Computed values

tellurantimony (antimony(III) telluride); GGA-PBE; lattice parameter a 4.333 angstrom; c-axis lattice parameter 31.762 angstrom [experiment: a = 4.264, c = 30.458 Å]
KIn(TeO3)2 (Pnma); HSE06+D3; lattice parameter a 13.105 angstrom; unit cell dimension b 5.830 angstrom; c-axis lattice parameter 8.069 angstrom [experiment: a = 13.304, b = 5.834, c = 8.251 Å (298 K, diffraction, on the paper's own axes)]
monoclinic titanium trisulfide (P21/m); rVV10; lattice parameter a 5.046 angstrom; unit cell dimension b 3.440 angstrom; c-axis lattice parameter 8.857 angstrom; unit cell parameter beta 96.86 degrees [experiment: a = 4.968, b = 3.401, c = 8.81 Å (295 K, powder X-ray diffraction, on the paper's own axes)]
orthopyroxene-type manganese metagermanate; SCAN; lattice parameter a 5.460 angstrom; unit cell dimension b 19.292 angstrom; c-axis lattice parameter 9.237 angstrom [experiment: a = 5.437, b = 19.245, c = 9.228 Å (diffraction, on the paper's own axes)]
orthorhombic EuLiPSe4 (Ama2); r2SCAN+rVV10; lattice parameter a 9.756 angstrom; unit cell dimension b 9.840 angstrom; c-axis lattice parameter 7.331 angstrom [experiment: a = 10.559, b = 10.415, c = 6.492 Å (crystal structure refinement, on the paper's own axes)]
hexagonal Sn3Y5 (P63/mcm); PBE0; lattice parameter a 8.935 angstrom; c-axis lattice parameter 6.577 angstrom [experiment: a = 8.902, c = 6.536 Å (diffraction)]
cubic WCoBa2O6 (Fm-3m); HSEsol; lattice parameter a 8.024 angstrom [experiment: a = 8.103 Å (diffraction)]
rock-salt strontium oxide; HSE06+D3; lattice parameter a 5.089 angstrom [experiment: a = 5.13 Å (NaCl type (B1))]
rhombohedral SrNa2GeS4 (R3c); revPBE; lattice parameter a 24.293 angstrom; c-axis lattice parameter 7.103 angstrom [experiment: a = 23.543, c = 6.946 Å (296 K, diffraction)]
LaNiO2 (P4/mmm); r2SCAN+U; lattice parameter a 3.984 angstrom; c-axis lattice parameter 3.339 angstrom [experiment: a = 3.958, c = 3.363 Å (infinite-layer tetragonal, 300 K, powder XRD)]
hexagonal Co3CeB2 (P6/mmm); GGA-PBEsol; lattice parameter a 4.973 angstrom; c-axis lattice parameter 2.988 angstrom [experiment: a = 5.057 Å (298 K)]
LuSi (Cmcm); B3LYP; lattice parameter a 4.193 angstrom; unit cell dimension b 10.368 angstrom; c-axis lattice parameter 3.794 angstrom [experiment: a = 4.15, c = 3.75 Å (on the paper's own axes)]
hexagonal erbium disilicide; r2SCAN0; lattice parameter a 4.039 angstrom; c-axis lattice parameter 3.890 angstrom [experiment: a = 3.79, c = 4.085 Å (AlB2 type)]
Bi12SiO20 (I23); HSE; lattice parameter a 10.161 angstrom [experiment: a = 10.104 Å (sillenite, single crystal)]
monoclinic MoCeO4Cl (Pc); BLYP; lattice parameter a 9.857 angstrom; unit cell dimension b 6.044 angstrom; c-axis lattice parameter 7.978 angstrom; unit cell parameter beta 90.03 degrees
orthorhombic MgTe2O5 (Pbcn); GGA-PBE; lattice parameter a 7.406 angstrom; unit cell dimension b 10.848 angstrom; c-axis lattice parameter 6.061 angstrom [experiment: a = 7.239, b = 10.658, c = 5.988 Å (295 K, diffraction, on the paper's own axes)]
rutile titanium dioxide; r²SCAN; lattice parameter a 4.602 angstrom; c-axis lattice parameter 2.959 angstrom [experiment: a = 4.593, c = 2.961 Å (rutile)]
triclinic iron pyroborate (P-1); r²SCAN; lattice parameter a 3.263 angstrom; unit cell dimension b 6.114 angstrom; c-axis lattice parameter 9.308 angstrom; angle between the b and c axes 104.12 degrees; unit cell parameter beta 90.45 degrees; interaxial angle gamma 91.73 degrees [experiment: a = 3.231, b = 6.157, c = 9.355 Å (single crystal, single-crystal diffraction, on the paper's own axes)]
hcp titanium; DFT-LDA; lattice parameter a 2.864 angstrom; c-axis lattice parameter 4.534 angstrom [experiment: a = 2.95, c = 4.7 Å (hcp (A3))]
corundum-type Ta2Mg4O9; BLYP; lattice parameter a 5.236 angstrom; c-axis lattice parameter 14.307 angstrom [experiment: a = 5.161, c = 14.043 Å]
perovskite samarium scandate; MS2; lattice parameter a 5.749 angstrom; unit cell dimension b 7.966 angstrom; c-axis lattice parameter 5.498 angstrom [experiment: a = 5.762, b = 7.967, c = 5.534 Å (diffraction, on the paper's own axes)]
orthorhombic yttrium fluoride (Pnma); HSE; lattice parameter a 6.222 angstrom; unit cell dimension b 6.872 angstrom; c-axis lattice parameter 4.628 angstrom [experiment: a = 6.367, b = 6.858, c = 4.393 Å (orthorhombic beta-YF3 type, 293 K, Pnma setting, X-ray diffraction, on the paper's own axes)]
orthorhombic arsenic(V) oxide; r²SCAN; lattice parameter a 4.650 angstrom; unit cell dimension b 8.471 angstrom; c-axis lattice parameter 8.716 angstrom [experiment: a = 4.626, b = 8.45, c = 8.646 Å (diffraction, on the paper's own axes)]
CuAs2O4 (P42/mbc); PBE+D3; lattice parameter a 8.698 angstrom; c-axis lattice parameter 5.612 angstrom [experiment: a = 8.57 Å (trippkeite, X-ray powder diffraction)]